compound; symmetry; case; measured; functional; remark; result
gallium(II) selenide; P6_3/mmc, No. 194; (10-10) surface, 16.3 Å film; GaSe (P-6m2): work function = 5.2 eV (ultraviolet photoemission in ultrahigh vacuum); DFT-LDA; -; work function 5.1 eV
orthorhombic platinum silicide; Pnma, No. 62; (010) surface, 7.2 Å film; -; DFT-LDA; -; surface energy 1.8 J/m2
Fe-Co-Ni compound Fe2CoNi; I-4m2, No. 119; -; -; GGA-PBE; -; "density of states within about 0.2 eV of the Fermi level 0.785 states/eV per atom; mean Fermi velocity 3.018 10⁵ m/s; spin polarisation near the Fermi level -61.26 %; largest spin moment on one atom 2.747 μB"
TaNbC (tantalum niobium carbide); P31m, No. 157; -; -; GGA-PBEsol; -; volume 14 Å³/atom
Cd5SSe2Te2; Cm, No. 8; -; -; GGA-PBE; -; "density 5.325 g/cm³; mean distance to the nearest neighbour 2.677 Å; lattice constant a 14.80 Å; lattice constant b 4.470 Å; lattice constant c 10.94 Å; β of the conventional cell 119.7 °"
Ir-Pd compound IrPd; P4/mmm, No. 123; -; -; GGA-PBEsol; doubtful: it includes the strain energy of another functional's geometry; formation energy 0.2 eV/atom
Ru2GeSi; P2_1, No. 4; (001) surface, 9.7 Å film; -; r²SCAN; doubtful: it includes the strain energy of another functional's geometry; surface energy 2.3 J/m2
indium(III) antimonide; -; slab model of the (110) surface, about 9 Å thick, with Bi for the outermost Sb; -; HSE06@PBE; -; computed smallest direct gap 0.990 eV
Ga2AlAs3; P3m1; Ge substituting for As (next to 3 Al and 1 Ga), 1 in 12; -; PBE+D3(BJ); doubtful: it includes the strain energy of another functional's geometry; substitution energy 1.5 eV
Ga2Al2N3P; Pm, No. 6; O(N) (site 3 of 3), 1 in 12; -; PBE+D3(BJ); -; computed gap between filled and empty levels 0.000 eV
magnesium sulphate; Pnma, No. 62; N(O) (site 2 of 3), 6.25% N; -; DFT-LDA; -; "net spin moment of the cell 1 μB; largest spin moment on one atom 0.625 μB"
CoNi3Si8; P4/mmm; neutral Co vacancy, 48-atom cell; -; DFT-LDA; -; density of states within about 0.4 eV of the Fermi level 0.256 states/eV per atom